compound & symmetry & system & functional & mean atomic volume [A^3/atom] & measured \\
\hline
CO₂ & P6₂22, #180 & at a pressure of 9 GPa & MACE-MPA-0+D3(BJ) (machine-learned potential) & 8 & CO2 (Pa-3) at ambient pressure: volume 14.82 Å³/atom (150 K, diffraction) \\
BaCaRe₂H₁₈ & P-3m1, #164 & ε_[0001] = +2.4%, uniaxial & PET-OMat-S (machine-learned potential) & 10 & - \\
Ga₅AlN₆ & R3, #146 & ε_biax = -1.6% in the (0001) plane & r2SCAN & 11 & - \\
Co₃Au₃Sn₂ & P-6m2, #187 & - & PBEsol & 16 & - \\
Al5P4As & Imm2 & -2% uniaxial strain along [100] & GFN1-xTB (tight binding) & 21 & - \\
Cu₄ScGa₃O₈ & P-3m1, #164 & - & PBEsol & 11 & - \\
NaCl-type YSe & - & - & LDA & 22 & volume 23.19 Å³/atom (diffraction) \\
Ta2O5 & Pmmn & -1.5% biaxial strain in the (100) plane & PET-OMat-S+D3(BJ) (machine-learned potential) & 14 & unstrained Ta2O5 (Pmmm): volume 12.73 Å³/atom (diffraction) \\
K₆Co₂O₅ & P4₂/mnm, #136 & - & PBE+U & 20 & volume 19.91 Å³/atom (293 K, diffraction) \\
MoCo₉ & P-6m2, #187 & - & SevenNet-0 (machine-learned potential) & 12 & - \\
NbWC & P4/nmm, #129 & - & MACE-MPA-0 (machine-learned potential) & 13 & - \\
IrCo₃GeSi₃ & R3, #146 & - & SevenNet-l3i5 (machine-learned potential) & 12 & - \\
LaTiO₂Se & P4/mmm, #123 & - & PW91+U & 17 & - \\
Ta & Im-3m, #229 & - & LDA & 17 & volume 18.06 Å³/atom (diffraction) \\
ZnO & - & ε_[11-20] = +1%, uniaxial & PET-MAD-S 1.6 (machine-learned potential) & 12 & unstrained ZnO (P63mc): volume 11.80 Å³/atom (diffraction) \\
LiRhIn2 & Fm-3m & - & MACE-MPA-0 (machine-learned potential) & 17 & - \\
TiN & - & ε_biax = +1.5% in the (110) plane & MEAM (force field) & 10 & unstrained TiN (Fm-3m): volume 9.49 Å³/atom (diffraction) \\
Mo5CrN6 & C2/m & -2% biaxial strain in the (001) plane & SevenNet-0 (machine-learned potential) & 10 & - \\
W₂Mo₂S₇Se & P3m1, #156 & ε_biax = -1% in the (0001) plane & GFN1-xTB (tight binding) & 17 & - \\
ordered Sn₀.₅Ge₀.₅ & P6₃mc, #186 & - & PBEsol & 28 & - \\
SnWO₅ & Pm, #6 & - & WC & 14 & - \\
akimotoite (MgSiO3) & R-3 & - & MACE-MPA-0 (machine-learned potential) & 9 & volume 8.75 Å³/atom (diffraction) \\
zincblende TiC & - & - & PBE & 13 & TiC (Fm-3m): volume 10.13 Å³/atom (diffraction) \\
MnCoFe6 & Pmm2 & at 4 GPa & PBEsol & 10 & - \\